Calculated properties

Crystal  Space group  System  Method  Remark  Result  measured
Bi3InTe6  Cm  Zr on the Bi site (Zr_Bi) (site 3 of 3), 1 in every 9 substituted  MS0  -  calculated largest spacing between adjacent energy levels near the Fermi level 0.227 eV; calculated energy separation between the highest filled and lowest empty states 0.000 eV  -
ordered Mg0.375Cd0.125Zn0.5O  P3m1  -  r2SCAN+rVV10  -  calculated largest spacing between adjacent energy levels near the Fermi level 1.000 eV; calculated energy separation between the highest filled and lowest empty states 1.000 eV  -
Mg3Sn5O8  P4mm  Ge on the Sn site (Ge_Sn) (site 1 of 4), 1 in every 10 substituted  GW (G0W0@PBE)  -  calculated largest spacing between adjacent energy levels near the Fermi level 1.765 eV; calculated energy separation between the highest filled and lowest empty states 1.765 eV  -
β′-MoO3  P21/c  P substituting for Mo (4-fold site), 1 in 8  HSE06  doubtful  calculated largest spacing between adjacent energy levels near the Fermi level 1.726 eV  undoped MoO3 (α, orthorhombic, Pnma): optical gap 3.1 eV (powder, 298 K, approximate, UV-Vis diffuse reflectance)
ordered Sr0.5Ca0.5Ga2O4  Imm2  neutral interstitial Ca (Ca_i), supercell of 28 atoms  HSE06  -  calculated largest spacing between adjacent energy levels near the Fermi level 4.233 eV; calculated energy separation between the highest filled and lowest empty states 4.233 eV  -
Li2TiTeO6  R3  -  PBEsol0  -  calculated largest spacing between adjacent energy levels near the Fermi level 4.750 eV; calculated energy separation between the highest filled and lowest empty states 4.750 eV  Li2TiTeO6 (Pnn2): band gap 3.67 eV
MgCdZn4O6  P3  Al on the Zn site (Al_Zn) (site 1 of 2), 1 in every 12 substituted  HSE06  -  calculated largest spacing between adjacent energy levels near the Fermi level 2.398 eV; calculated energy separation between the highest filled and lowest empty states 0.000 eV  -
GaBAs2  Fmm2  -  DSH  -  calculated largest spacing between adjacent energy levels near the Fermi level 1.270 eV; calculated energy separation between the highest filled and lowest empty states 1.270 eV  -
2H-WTe2  P63/mmc  -  r2SCAN+rVV10  -  calculated largest spacing between adjacent energy levels near the Fermi level 0.969 eV; calculated energy separation between the highest filled and lowest empty states 0.969 eV  WTe2 (1T', 6-layer polytype): band gap 0.06 eV (quantum spin Hall monolayer on bilayer graphene/6H-SiC, scanning tunneling spectroscopy)
BeZn3Te4  P-43m  Sb on the Te site (Sb_Te), 1 in every 16 substituted  HSE06  -  calculated largest spacing between adjacent energy levels near the Fermi level 2.453 eV; calculated energy separation between the highest filled and lowest empty states 0.000 eV  -
RbZnInAs2  C2/m  -  HSE06  -  calculated largest spacing between adjacent energy levels near the Fermi level 1.011 eV; calculated energy separation between the highest filled and lowest empty states 1.011 eV  -
RbTlS  P3m1  I substituting for S, 1 in 9  LDA  -  calculated largest spacing between adjacent energy levels near the Fermi level 1.290 eV; calculated energy separation between the highest filled and lowest empty states 0.000 eV  -